| formula | symmetry | case | theory | remark | result | observed |
|---|---|---|---|---|---|---|
| PtPd<sub>3</sub>Te<sub>2</sub>Se<sub>6</sub> | P1 | - | DFT-LDA | doubtful: it includes the strain energy of another functional's geometry | energy of mixing from PtPd3Te8 and PtPd3Se8 in the C2/m structure 2.533 meV/atom | - |
| gold bismuth oxide AuBiO<sub>2</sub> | - | (001) slab, roughly 12 angstroms thick, using the ordered phase's crystallographic axes, outermost bismuth atoms replaced by arsenic | DFT (PBEsol) | - | ionization energy 5.48 eV | - |
| Ti<sub>3</sub>Mo<sub>2</sub>Ni intermetallic | P4/mmm | substitutional Zr on the Ti site (ZrTi) (14-fold site), 16.7% Zr doping | DFT-LDA | - | density of states within about 0.4 eV of the Fermi level 1.118 states/eV per atom | - |
| Ca<sub>2</sub>PtPd intermetallic | P4/mmm | - | LDA (VWN) | - | density of states within about 0.4 eV of the Fermi level 0.312 states/eV per atom | - |
| Co2CdSi | Cmmm | - | DFT (PBEsol) | doubtful: it relaxed to a cell whose proportions differ from the given one's by over 8% | elastic constant C33 257.5 GPa; elastic constant C44 95.27 GPa; Poisson's ratio (Hill average) 0.288; longitudinal speed of sound in a polycrystal 5.829 km/s; transverse speed of sound in a polycrystal 3.182 km/s; elastic Debye temperature 458.7 K | - |
| Zr4PdAu | P4/mmm | - | vdW-DF3-opt2 | doubtful: it includes the strain energy of another functional's geometry | energy of formation -0.48 eV/atom | - |
| magnesium copper tin selenide MgCu<sub>2</sub>SnSe<sub>4</sub> | Pmn2<sub>1</sub> | - | r²SCAN+rVV10 | - | hole mass (harmonic mean over directions) 0.233 m_e | - |
| MgTiIrPt intermetallic | I-4m2 | (100) slab, thickness t = 4.1 Å | r2SCAN meta-GGA | - | work function 4.20 eV | - |
| strontium chromium niobium oxide Sr<sub>2</sub>CrNbO<sub>6</sub> | C2/m | neutral Sr vacancy (VSr), 30-site supercell | r²SCAN+rVV10 | not the ground state | net spin moment of the cell 7 μB; largest spin moment on one atom 2.077 μB | - |
| platinum silver boride Pt<sub>2</sub>AgB | R3m | (11-20) slab, thickness t = 4.5 Å | HSE06 hybrid DFT | - | work function 4.82 eV | - |
| ZrSi2-type HfGe<sub>2</sub> | - | - | r²SCAN+D3(BJ) | - | volume 17.5 Å³/atom | volume = 18.03 Å³/atom (diffraction) |
| LaYGeSe | R3m | substitutional P on the Ge site (PGe), substituted fraction x = 1/7 | r²SCAN+SOC | - | density of states within about 0.4 eV of the Fermi level 0.178 states/eV per atom | - |
| SrPtZn intermetallic | P-62m | (10-10) slab, thickness t = 6.3 Å | r2SCAN meta-GGA | - | work function 2.46 eV | - |
| Ti<sub>5</sub>Cu<sub>3</sub>Al<sub>2</sub> intermetallic | P3m1 | neutral Al vacancy (VAl) (site 1 of 2), 40-site supercell | r2SCAN meta-GGA | - | density of states within about 0.4 eV of the Fermi level 0.833 states/eV per atom | - |
| (100) SrCu<sub>2</sub>SiS<sub>4</sub> surface | I-42m | thickness t = 9.2 Å | HSE03 | - | electron affinity 3.28 eV | - |
| Pt3Se4Te2 | - | neutral Te vacancy (site 2 of 2) in a sheet, 27-atom cell | HSE06 hybrid DFT | doubtful | calculated widest gap near the Fermi level 0.425 eV; calculated gap between filled and empty levels 0.425 eV | - |